{"compound": "YCuSeS", "space_group": "P3m1", "method": "DFT-r2SCAN", "formation energy [eV/atom]": -1.52}
{"compound": "Co₂MnSn", "space_group": "Fm3̄m", "method": "DFT-PBEsol", "formation energy [eV/atom]": -0.08, "measured": "formation enthalpy -62.41 kJ/mol (powder, 298 K, high-temperature direct synthesis calorimetry)"}
{"compound": "LaPdCuSi2", "space_group": "I-4m2", "method": "DFT-r2SCAN", "formation energy [eV/atom]": -0.79}
{"compound": "YZn10Al2", "space_group": "Fmmm", "method": "DFT-r2SCAN", "formation energy [eV/atom]": -0.19}
{"compound": "MgMoO₃", "space_group": "Pnma", "method": "r2SCAN+U", "formation energy [eV/atom]": -2.37}
{"compound": "Mn₆FeZnN₂", "space_group": "P4/mmm", "method": "DFT-r2SCAN", "formation energy [eV/atom]": -0.31}
{"compound": "Ti₅CuSb₃", "space_group": "P6₃/mcm", "method": "DFT-r2SCAN", "formation energy [eV/atom]": -0.55}
{"compound": "TiMn₂B₄", "space_group": "Immm", "method": "DFT-r2SCAN", "formation energy [eV/atom]": -0.71}
{"compound": "In₂AlAsS₃", "space_group": "Cm", "method": "r2SCAN+rVV10", "formation energy [eV/atom]": -0.72}
{"compound": "NbPtGe", "space_group": "Pnma", "method": "DFT-r2SCAN", "formation energy [eV/atom]": -0.58}
{"compound": "Zr4FeRh", "space_group": "I422", "method": "DFT-r2SCAN", "formation energy [eV/atom]": -0.28}
{"compound": "RbCr₃O₈", "space_group": "C2/m", "method": "DFT-HSE06", "formation energy [eV/atom]": -1.77}
{"compound": "La₁₂Co₆Ga", "space_group": "Im3̄", "method": "DFT-r2SCAN", "formation energy [eV/atom]": -0.06}
{"compound": "Rb₃TaTe₃Se", "space_group": "R3m", "method": "r2SCAN+rVV10", "formation energy [eV/atom]": -1.04}
{"compound": "LaThH4", "space_group": "I41/amd", "method": "DFT-r2SCAN", "formation energy [eV/atom]": -0.67}
{"compound": "Fe₃Ni₁₃", "space_group": "P4/mmm", "method": "DFT-r2SCAN", "formation energy [eV/atom]": -0.09}